| Formula | Space group | Case | expt. | Theory | Remark | Result |
|---|---|---|---|---|---|---|
| Ba1 Ca1 O6 Zr2 | P4/mmm | - | - | rigid-ion Morse (force field) | - | Voigt–Reuss–Hill shear modulus 97.54 GPa; E_Hill 248.4 GPa; C11 398.0 GPa; C12 77.36 GPa; C13 72.56 GPa; C33 400.7 GPa |
| SnSiO4 | C2 | +0.5% uniaxial strain along [010] | - | MACE-MPA-0 (machine-learned potential) | - | strain energy per atom 0.077 meV/atom; tension-positive uniaxial stress 0.272 GPa |
| Cu1 Li2 O8 W2 | P-1 | +3% uniaxial strain along [100] | - | PBE | - | net spin moment 0.08 Bohr magnetons per atom |
| Y2PF3 | Cmmm | at 6 GPa | - | r2SCAN | - | cell length a 7.830 angstrom; unit cell dimension b 8.457 angstrom; lattice constant c 3.984 angstrom; volumetric mass density 3.346 g cm⁻³; mean NN distance 2.217 angstrom; shortest F–X distance (X in the first shell) 2.123 angstrom |
| Hg2Zn2SeTe3 | R3m | - | - | PET-OMAD-S (machine-learned potential) | without LO-TO splitting | highest optical phonon frequency at Γ 186 cm^-1 |
| LuAgAs4O12 | P-1 | - | - | vdW-DF-C09 | - | effective mass of electrons 0.41 m_e |
| Cd2 Ce1 In3 Rh1 | P-4m2 | - | - | PBEsol | - | cell length a 4.600 angstrom; lattice constant c 7.436 angstrom; volumetric mass density 8.573 g cm⁻³; mean NN distance 2.854 angstrom; shortest Rh–X distance (X in the first shell) 2.701 angstrom; longest Rh–neighbour distance in the first coordination sphere 2.750 angstrom |
| GaAl2AsSb2 | P3m1 | - | - | r2SCAN | - | V/N 27.0 A^3/atom |
| Al1 Cu2 Ni1 | Cmmm | - | - | PET-OMat-S (machine-learned potential) | - | softest optical mode frequency at q = 0 (negative if unstable) 90.03 cm^-1 |
| S1 Se1 Sn2 | R-3m | R-3m order with 25% unlike pairs | - | PBE | - | energy relative to the R-3m ordering with 12% unlike pairs 0.083 meV/atom |
| Cd4 Hg1 Te5 | R3m | - | - | r²SCAN+rVV10 | doubtful: it includes the strain energy of another functional's geometry | formation energy per atom -0.44 eV/atom |
| Ge1 S1 | F-43m | - | Ge1 S1 (orthorhombic, Pnma): formation enthalpy -69 kJ/mol | WC | doubtful: it includes the strain energy of another functional's geometry | formation energy per atom 0.07 eV/atom |
| cooperite (PtS) | - | - | volume 18.36 Å³/atom (diffraction) | PBEsol | - | V/N 18.3 A^3/atom |
| cubic PbHfO3 | - | - | PbHfO3 (Pbam): volume 13.97 Å³/atom (diffraction) | PBEsol | - | V/N 13.9 A^3/atom |
| As1 Au1 O6 Zr2 | P4/mmm | - | - | MACE-MPA-0 (machine-learned potential) | - | V/N 13.7 A^3/atom |
| Ga1 N3 Sc1 Y1 | P3m1 | on the lattice of YScInN3 | - | PBE | - | computed lowest direct band-gap energy E_dir 1.682 eV |